When the (100) surface of MnAg3S4 (I-42m) (14.0 Å film) is calculated with HSE06, the calculated band gap is 0.00 eV.
When the (010) face of orthorhombic RhPd5 (#65) (11.6 Å thick layer) is calculated with rMS-RPBEl, the calculated band gap is 0.00 eV.
We ran r²SCAN on tetragonal Cs2AgAuCl2Br4 (#139) and found that its calculated band gap is 0.66 eV.
When YInSe3 (P21/m) is calculated with HSE12, the calculated band gap is 2.56 eV.
When tetragonal CaMgP (#139) is calculated with TASK, the calculated band gap is 0.35 eV.
We ran HSE06 on monoclinic Zn4SeTeS2 (#8) and found that its calculated band gap is 2.04 eV.
When the (110) face of monoclinic TlInF3 (#12) (16.7 Å thick layer) is calculated with PBEsol, the calculated band gap is 2.22 eV.
In the lab, Ag2CdGeS4 (Pna21) shows a band gap of 2.32 eV (UV/vis/NIR diffuse reflectance). We ran evGW@r²SCAN on wurtz-stannite Ag2CdGeS4 and found that its calculated band gap is 1.79 eV.
We ran PBEsol on a (100)-oriented film of YCo2BGe (~7 Å thick, indexed on the ordered crystal's axes, outermost Co replaced by Pt) and found that its calculated band gap is 0.00 eV.
We ran r²SCAN on the (11-20) face of rhombohedral NiAgCu3 (#160) (3.9 Å thick layer) and found that its calculated band gap is 0.00 eV.
We ran PBEsol on the (100) surface of BaZnGe3 (I4mm) (7.1 Å film) and found that its calculated band gap is 0.00 eV.
We ran HSE06 on orthorhombic CsNa2F3 (#71) and found that its calculated band gap is 7.66 eV.
We ran r²SCAN+rVV10 on monoclinic Sr6S5Se (#12) and found that its calculated band gap is 2.78 eV.
We ran HSEsol on the (111) face of cubic Cs2PoI6 (#225) (6.8 Å thick layer) and found that its calculated band gap is 2.80 eV.
When monoclinic Sb4As2Te3S (#8) is calculated with HSE06+D3(BJ) (remark: doubtful), the calculated band gap is 0.21 eV.
When a (10-11)-oriented film of Cr8Ru5 (ca. 8 Å thick, outermost chromium exchanged for tantalum) is calculated with HSE06, the calculated band gap is 0.00 eV.